BiInS3 (space group Cmc21, No. 36) was studied in r²SCAN+D3(BJ), where its mean atomic volume equals 26.7 A^3/atom.
La3FeBi (space group R3m, No. 160) (biaxially strained by +1% in the (0001) plane) was studied in DFT (r2SCAN), where its relative change in the (0001) interplanar spacing equals -0.585 %.
Within DFT-PBEsol, MgCdHg3Te5 (space group R3m, No. 160) is found to have a polycrystalline shear modulus in the Voigt-Reuss-Hill approximation of 13.25 GPa, an isotropic Young's modulus in the Voigt–Reuss–Hill (VRH) scheme of 35.83 GPa, a C11 of 63.11 GPa, a C12 of 32.36 GPa, a C13 of 27.17 GPa and a C33 of 63.95 GPa.
Within PET-OMat-S (machine-learned potential), CrFe4Cu (space group F-43m, No. 216) is found to have a polycrystalline shear modulus in the Voigt-Reuss-Hill approximation of 84.47 GPa, an isotropic Young's modulus in the Voigt–Reuss–Hill (VRH) scheme of 208.6 GPa, a C11 of 225.5 GPa, a C12 of 83.58 GPa, a C44 of 94.92 GPa and a Poisson's ratio (Hill) of 0.234.
ScCuPtSn (space group F-43m, No. 216) was studied in r²SCAN+rVV10, where its mean atomic volume equals 16.9 A^3/atom.
Zr4RhCu (space group Cmmm, No. 65) was studied in DFT (r2SCAN), where its lowest zone-centre optic mode frequency (negative when imaginary) equals 78.00 cm^-1.
K2NiF4-type Ca2SiO4 was studied in BEEF-vdW, where its lowest zone-centre optic mode frequency (negative when imaginary) equals 185.2 cm^-1.
AuGaSe2 (space group P-4m2) was studied in PBEsol+D3(BJ), where its lowest zone-centre optic mode frequency (negative when imaginary) equals -31.00 cm^-1.
Sc2GeSnO6 (space group R3, No. 146) was studied in SevenNet-0 (machine-learned potential), where its lowest zone-centre optic mode frequency (negative when imaginary) equals -47.11 cm^-1.
Within PBEsol+DMFT, MgNi3S4 (space group P-43m) (+4.5% shear strain between [001] and [110]) is found to have a largest paramagnetic-state d-shell local moment at long times of 0.210 Bohr magnetons, a max. d-shell μ_inst of 1.108 Bohr magnetons and a mass enhancement factor of 1.504.
Fr3CsAt4 (space group Im-3m, No. 229) was studied in DFT (r2SCAN), where its heat of formation equals -1.78 eV atom⁻¹.
Cd3In2GaP3Se3 (space group Cm, No. 8) was studied in MACE-MPA-0+D3(BJ) (machine-learned potential), where its lowest zone-centre optic mode frequency (negative when imaginary) equals 42.34 cm^-1.
Na2CsNbO4 (space group I-42m, No. 121) (biaxially strained by -1% in the (001) plane) was studied in r²SCAN+D3(BJ), where its mean atomic volume equals 17.4 A^3/atom.
V4CrMo3 (space group Fmmm, No. 69) was studied in DFT-PBEsol, where its lowest zone-centre optic mode frequency (negative when imaginary) equals 173.5 cm^-1.
CaCo2O6 (space group P-31m, No. 162) (uniaxial [11-20] strain of +2.25%) was studied in PET-OMat-S (machine-learned potential), where its ΔE vs. the undeformed cell equals 2.163 meV atom⁻¹ and its uniaxial stress (tension positive) equals 2.650 GPa.
Au2C (space group P63/mmc) was studied in PET-OMat-S (machine-learned potential), where its lowest zone-centre optic mode frequency (negative when imaginary) equals -37.97 cm^-1.
Within GAM, SrCa2NAs (space group P4/mmm, No. 123) is found to have a polycrystalline shear modulus in the Voigt-Reuss-Hill approximation of 41.44 GPa, an isotropic Young's modulus in the Voigt–Reuss–Hill (VRH) scheme of 96.64 GPa, a C11 of 109.9 GPa, a C12 of 23.61 GPa, a C13 of 17.07 GPa and a C33 of 99.73 GPa.
Sc3Pb2 (space group R-3m) was studied in PET-OMAD-S (machine-learned potential), where its mean atomic volume equals 25.8 A^3/atom.
Na6Al2As3P (space group Cm, No. 8) was studied in DFT (r2SCAN), where its average electronic part of the relative permittivity equals 6.233 and its n_avg (long-wavelength limit, mean over directions) equals 2.497.
Within DFT (r2SCAN), ZnCd3S3Se (space group P3m1) (at 1 GPa) (remark: doubtful) is found to have an average electronic part of the relative permittivity of 5.693 and a n_avg (long-wavelength limit, mean over directions) of 2.386.
Na2LiAgBe4Sb4 (space group C2/m, No. 12) was studied in DFT-PBEsol, where its mean atomic volume equals 19.9 A^3/atom.
Within DFT (r2SCAN), Ti6Al3C2N (space group Cm, No. 8) (biaxially strained by +1.2% in the (010) plane) is found to have a longest C–neighbour distance in the first coordination sphere of 2.122 Å and a relative change in the (010) interplanar spacing of -0.517 %.
Within WC, InAuCu2Sn8 (space group I4/mmm, No. 139) is found to have a density of states N(E) averaged over approximately E_F ± 0.4 eV of 0.446 states/eV per atom.
AlCl3 (space group R-3, No. 148) (under 1.5 GPa pressure) was studied in CHGNet 0.3.0+D3(BJ) (machine-learned potential), where its mean atomic volume equals 20.3 A^3/atom. Experimentally, AlCl3 (C2/m) at ambient pressure has a volume of 22.09 Å³/atom (diffraction).